Calculated properties

| Crystal | Symmetry | System | Theory | Remark | EA [eV] | experimental value |
|---|---|---|---|---|---|---|
| ordered In₀.₆Al₀.₄P₀.₆Sb₀.₄ | Cm | (010) face, 8.4 Å film | PBEsol+D3(BJ) | - | 4.03 | - |
| RbTlAu2I4 | I222 | (001) surface, 13.0 Å film | HISS+SOC | - | 3.24 | - |
| RaPo3 | P4/mbm | (100) surface, 8.2 Å film | HSE06 | - | 4.00 | - |
| GeSe (germanium monoselenide) | R-3m | atomically thin sheet, 3 layers | rVV10 | doubtful | 3.79 | GeSe (Pnma): electron affinity = 4.27 eV (ionisation energy less the band gap) |